trigonal gallium aluminum nitride (Ga2AlN3) (space group P3m1, #156)
functional: PBE+SOC
volume: 11.4 Å³/atom

tetragonal B2AsSb (space group P-4m2, #115), -2.25% biaxial strain in the (001) plane
functional: PBE0
computed band-gap energy: 1.83 eV

tetragonal lead(II) titanate
functional: DFT-PBEsol
unit-cell edge length a: 3.862 angstrom
calculated density: 7.925 g/cm3
average nearest-neighbor distance ⟨dNN⟩: 1.991 angstrom
distance from lead to the closest atom in its first coordination shell: 2.493 angstrom
longest Pb–X distance (X = first-shell neighbor): 2.783 angstrom
observed: a = 3.89, c = 4.13 Å (tetragonal perovskite, 300 K, diffraction), density = 7.82 g/cm³ (macedonite, tetragonal, natural mineral)

B2NP (space group P3m1), -0.75% biaxial strain in the (0001) plane
functional: DFT-PBEsol
strain along the (0001) plane normal: 0.141 %

tetragonal cadmium zinc telluride (CdZnTe2) (space group P-4m2, #115)
functional: DFT-HSE06
computed band-gap energy: 1.77 eV

δ′-niobium(III) nitride (space group P63/mmc, #194), -2% biaxial strain in the (0001) plane
functional: PET-MAD-S 1.6 (machine-learned potential)
remark: without LO-TO splitting
top zone-centre optical mode: 680 cm⁻¹

antiperovskite Ca3NSb, -2% biaxial strain in the (111) plane
functional: PBE+D4
strain energy Es: 8.544 meV per atom
direction-averaged in-plane stress σip (positive for tension): -3.117 GPa

AlH3 (space group R-3c)
functional: DFT-PBEsol
remark: without LO-TO splitting
top zone-centre optical mode: 1934 cm⁻¹

tetragonal barium silver arsenide (BaAg2As2) (space group I4/mmm, #139)
functional: optB86b-vdW
mean density of states in a window of roughly ±0.2 eV centred on EF: 0.389 states/eV per atom

hexagonal CaZn5 intermetallic (space group P6/mmm, #191), on the lattice of YZn5
functional: DFT-PBEsol
mean density of states in a window of roughly ±0.2 eV centred on EF: 0.338 states/eV per atom

tetragonal NiRuCu2 intermetallic (space group I4/mmm, #139), on the lattice of NiAgCu2
functional: DFT-PBE
mean density of states in a window of roughly ±0.2 eV centred on EF: 1.140 states/eV per atom
mean carrier speed at the Fermi energy: 2.059 10⁵ m/s
spin polarization near EF: -48.38 %
maximum spin magnetic moment on a single atom: 1.341 Bohr magnetons

zinc-blende GaAs (space group F-43m), -1.5% uniaxial strain along [001]
functional: PET-OMAD-S+D3(BJ) (machine-learned potential)
strain energy Es: 0.985 meV per atom
σ_uniaxial (tensile > 0): -0.960 GPa

orthorhombic magnesium scandium boride (MgScB4) (space group Pmmm, #47)
functional: DFT-r2SCAN
computed band-gap energy: 0.00 eV

hexagonal silver copper antimonide (AgCu2Sb) (space group P-6m2, #187)
functional: PET-OMat-S (machine-learned potential)
bulk modulus: 86 GPa

rock-salt lithium iodide
functional: DFT-PBEsol
unit-cell edge length a: 5.902 angstrom
calculated density: 4.324 g/cm3
average nearest-neighbor distance ⟨dNN⟩: 2.951 angstrom
average distance from I to its 6 nearest neighbors: 2.951 angstrom
observed: a = 6 Å (rock salt, X-ray diffraction), density = 4.06 g/cm³ (B1)

trigonal SiC (carborundum) (space group P3m1, #156), +1% uniaxial strain along [1-100]
functional: Tersoff (force field)
strain energy Es: 1.428 meV per atom
σ_uniaxial (tensile > 0): 4.322 GPa

hexagonal MoP (molybdenum monophosphide) (space group P-6m2, #187), +4.5% biaxial strain in the (10-10) plane, other dimensions held
functional: DFT-r2SCAN
remark: without LO-TO splitting
top zone-centre optical mode: 358 cm⁻¹
observed: unstrained MoP (P-6m2): highest zone-centre phonon = 409 cm⁻¹ (single crystal, Raman at room temperature)

fluorite-type strontium dichloride (space group Fm-3m, #225), at 4.5 GPa
functional: DFT-PBEsol
lowest zone-center optical phonon frequency (negative if imaginary): 178.2 cm⁻¹
lattice thermal conductivity at room temperature, averaged over x, y and z: 6.027 W/mK
average lattice thermal conductivity of the isotopically pure crystal at room temperature: 6.112 W/mK
observed: SrCl2 (Fm-3m) at ambient pressure: thermal conductivity = 2.11 W/(m K) (ceramic, 300 K, hot-pressed, impure, corrected for 3 vol% TiO2 opacifier)

ScGaN2 (space group R-3m)
functional: GW (G0W0@PBE)
computed band-gap energy: 2.58 eV

beta-cristobalite silicon(IV) oxide (space group I-42d, #122)
functional: DFT (LDA)
electron band mass: 0.55 m_0
observed: SiO2 (amorphous): electron mass = 0.5 m_e (film, tunnelling effective mass, thermally grown thin oxide, Fowler-Nordheim tunnelling)

antifluorite sodium monosulfide (space group Fm-3m, #225)
functional: PBE+D3
hole conductivity effective mass (directional harmonic mean): 0.988 m_0

NaN3 (space group R-3m), at 2.5 GPa
functional: DFT-PBEsol
volume: 13.4 Å³/atom

tetragonal hafnium tantalum carbide (HfTaC2) (space group P4/mmm, #123)
functional: MACE-MPA-0 (machine-learned potential)
second-order elastic constant C44: 211.6 GPa
Poisson's ratio from the Hill-averaged bulk and shear moduli: 0.216
longitudinal acoustic velocity (polycrystalline average): 6.863 km s⁻¹
S-wave velocity of the polycrystalline material: 4.132 km s⁻¹
Debye temperature ΘD from the average sound velocity: 597.7 K

cubic C (carbon) (space group Fd-3m, #227), +2% biaxial strain in the (001) plane, other dimensions held
functional: DFT-r2SCAN
computed smallest direct gap: 5.393 eV
observed: unstrained C (diamond, Fd-3m): smallest direct gap = 7.4 eV (298 K)

rock-salt CaS (space group Fm-3m)
functional: PET-OMAD-S (machine-learned potential)
longitudinal acoustic velocity (polycrystalline average): 6.557 km s⁻¹
S-wave velocity of the polycrystalline material: 3.873 km s⁻¹
Debye temperature ΘD from the average sound velocity: 453.5 K

hcp Ag (space group P63/mmc)
functional: WC
remark: doubtful
mean carrier speed at the Fermi energy: 12.78 10⁵ m/s

trigonal ZrSiC2 (space group P3m1, #156)
functional: DFT-PBEsol
remark: without LO-TO splitting
top zone-centre optical mode: 765 cm⁻¹

B2 ruthenium monosilicide
functional: DFT-PBE
remark: doubtful
mean density of states in a window of roughly ±0.2 eV centred on EF: 0.140 states/eV per atom

Na (space group Im-3m)
functional: DFT-PBEsol
second-order elastic constant C44: 6.37 GPa
intraband plasma frequency ωp (isotropic average): 6.030 eV
orientationally averaged ρλ figure of merit: 13.98 10⁻¹⁶ Ω m²
Poisson's ratio from the Hill-averaged bulk and shear moduli: 0.340
observed: C44 = 4.2 GPa (cubic, single crystal, 298 K, adiabatic), plasma energy = 5.7 eV (by fitting optical data), Poisson's ratio = 0.34 (bcc, 298 K, annealed)

3C-gallium monophosphide
functional: PET-OMAD-S (machine-learned potential)
volume: 20.1 Å³/atom
observed: volume = 20.24 Å³/atom (diffraction)

rock-salt indium monophosphide (space group Fm-3m, #225)
functional: DFT-PBE
bulk modulus: 75 GPa
observed: bulk modulus = 130 GPa (6-coordinate, high-pressure phase)

rhombohedral BaCO3 (barium carbonate) (space group R3m, #160), +1.5% uniaxial strain along [0001]
functional: DFT-PBEsol
modulus of rigidity (Hill average): 23.95 GPa
VRH Young's modulus: 61.67 GPa
second-order elastic constant C11: 122.1 GPa
second-order elastic constant C12: 43.87 GPa
second-order elastic constant C13: 34.95 GPa